We ran r2SCAN+rVV10 on TaRuCo2 (space group P4/mmm) and found that its atomic volume is 12.6 Å³ per atom. When trigonal tellurium (-0.75% equibiaxial strain in (11-20)) is calculated with PET-MAD-S 1.6+D3(BJ) (machine-learned potential) (remark: without LO-TO splitting), the highest-frequency Γ mode without LO–TO splitting is 136 cm-1. In the lab, unstrained Te (P3121) shows a highest zone-centre phonon of 141.2 cm⁻¹ (powder, Raman). When BrCsGeI5Rb (space group Imm2, #44) is calculated with PET-OMAD-S (machine-learned potential), the bulk modulus B_0 is 13 GPa. When Nb2O5 (space group Pmmn) is calculated with PBE0@PBE, the theoretical direct gap E_g,dir is 5.511 eV. When Nb2O5 (orthorhombic T-phase, Pbam) is measured, the band gap is 3.42 eV (powder, UV-vis spectroscopy). We ran BLYP on Ge3SrZn6Zr (space group P-6, #174) and found that its atomic volume is 19.0 Å³ per atom. We ran MACE-MPA-0 (machine-learned potential) on hexagonal nickel monoantimonide (uniaxially strained by +1% along [0001]) and found that its atomic volume is 17.8 Å³ per atom. Experimentally, unstrained NiSb (P63/mmc) has a volume of 17.28 Å³/atom (diffraction). We ran PET-OMat-S (machine-learned potential) on a freestanding sheet of plumbous oxide (PbO) (strained +0.5% along both in-plane axes) and found that its strain energy is 0.231 meV atom⁻¹ and its average in-plane stress (tensile positive) is 0.206 N/m. When MgInCH (space group P4/mmm) is calculated with SevenNet-l3i5 (machine-learned potential), the bulk modulus B_0 is 70 GPa. When NaLiLa2Sn4O12 (space group Pm) is calculated with DFT (PBEsol), the mass density is 6.314 g/cc, the avg. NN distance r_NN is 2.108 Å, the lattice constant a is 5.586 Å, the lattice parameter b is 8.051 Å, the lattice parameter c is 5.699 Å and the angle between the a and c axes of the conventional cell is 90.20 °. When IPZn2 (space group R3m, #160) (at a pressure of 0.5 GPa) is calculated with DFT (PBEsol) (remark: without LO-TO splitting), the highest-frequency Γ mode without LO–TO splitting is 354 cm-1. When Ge5Si2Sn5 (space group Cm, #8) is calculated with PET-OMat-S (machine-learned potential) (remark: without LO-TO splitting), the highest-frequency Γ mode without LO–TO splitting is 373 cm-1. We ran DFT (PBEsol) on NbMo (space group Pm-3m) and found that its atomic volume is 16.3 Å³ per atom. When As2B8P3Sb3 (space group P3m1, #156) is calculated with DFT (PBE), the ΔH_f is 0.12 eV/atom. When Mn2S4Sn (space group Cmmm, #65) (-1.2% equibiaxial strain in (001)) is calculated with WC (remark: doubtful), the electronic density of states near the Fermi level (within about 0.2 eV) is 0.099 states/eV per atom. We ran DFT (PBE) on CuGdLaO4 (space group I4mm, #107) (-0.75% equibiaxial strain in (001)) and found that its atomic volume is 13.7 Å³ per atom. When BiCuOSe (space group P4/nmm, #129) (-3% equibiaxial strain in (110)) is calculated with PET-OMat-S (machine-learned potential), the strain energy is 13.05 meV atom⁻¹ and the half-trace of the in-plane stress tensor (compression negative) is -4.157 GPa. When Co3NiSi4 (space group R3) (-1.2% uniaxial strain along [0001]) is calculated with GFN1-xTB (tight binding), the atomic volume is 11.6 Å³ per atom. We ran r2SCAN meta-GGA on fluorite calcium difluoride and found that its atomic volume is 13.5 Å³ per atom. When CaF2 (Fm-3m) is measured, the volume is 13.58 Å³/atom (diffraction). We ran MACE-MPA-0 (machine-learned potential) on AsCaMn2P (space group P3m1, #156) and found that its elastic stiffness coefficient c44 is 50.85 GPa. When smithsonite (zinc(II) carbonate) (space group R-3c, #167) is calculated with PBE0@PBE, the theoretical energy band gap is 6.68 eV. When ordered TiTa0.5Nb0.5N2 (space group R3m, #160) (-1.6% equibiaxial strain in (0001)) is calculated with DFT (PBEsol), the atomic volume is 9.8 Å³ per atom. We ran WC on rock-salt niobium(III) nitride and found that its electronic density of states near the Fermi level (within about 0.2 eV) is 0.436 states/eV per atom, its ⟨v_F⟩ is 8.940 10⁵ m/s, its G_Hill is 131.9 GPa, its Hill Young's modulus E_H is 348.8 GPa, its elastic stiffness coefficient c11 is 685.4 GPa and its elastic stiffness coefficient c12 is 146.9 GPa. As measured, it has a shear modulus of 165 GPa (Voigt average of elastic constants measured by neutron scattering), a Young's modulus of 400 GPa (sound velocity), a C11 of 608 GPa (295 K, neutron scattering) and a C12 of 134 GPa (295 K, neutron scattering). We ran MACE-MPA-0 (machine-learned potential) on GeIn2O7Si (space group Cm, #8) (+2.4% equibiaxial strain in (001)) and found that its atomic volume is 13.2 Å³ per atom. We ran GFN1-xTB (tight binding) on rock-salt AgBr (space group Fm-3m) (at 6 GPa) and found that its atomic volume is 23.0 Å³ per atom. Measurements on AgBr (Fm-3m) at ambient pressure find a volume of 24.07 Å³/atom (diffraction). We ran DFT (PBEsol) on LaRu2Cd2B (space group P4/mmm) (+4.5% biaxial strain in the (001) plane, other dimensions held) and found that its avg. NN distance r_NN is 2.516 Å, its distance from boron to the closest atom in its first coordination shell is 2.223 Å and its longest center-to-vertex distance in the B coordination polyhedron is 2.223 Å. When Ga3AlN4 (space group P3m1) (at 5 GPa) is calculated with DFT (PBEsol), the atomic volume is 10.9 Å³ per atom. We ran r2SCAN meta-GGA on ordered Cd3Sb1.5As0.5 (space group R-3m, #166) and found that its electronic density of states near the Fermi level (within about 0.2 eV) is 0.278 states/eV per atom. We ran PET-OMat-S (machine-learned potential) on ordered In0.6Al0.4P (space group I-4m2, #119) (+1% equibiaxial strain in (001)) and found that its atomic volume is 24.2 Å³ per atom. When simple cubic arsenic is calculated with SCAN, the atomic volume is 19.6 Å³ per atom. As measured, As (R-3m) has a volume of 21.53 Å³/atom (diffraction). We ran DFT-LDA on GaInNSb (space group P3m1, #156) (remark: without LO-TO splitting) and found that its highest-frequency Γ mode without LO–TO splitting is 691 cm-1. We ran SevenNet-0 (machine-learned potential) on magnesium hafnate (MgHfO3) (space group P4mm, #99) and found that its ΔH_f is -2.89 eV/atom. When ordered LaAl0.5Ga0.5O3 (space group R-3, #148) (at a pressure of 10 GPa) is calculated with MACE-MPA-0 (machine-learned potential), the atomic volume is 11.1 Å³ per atom.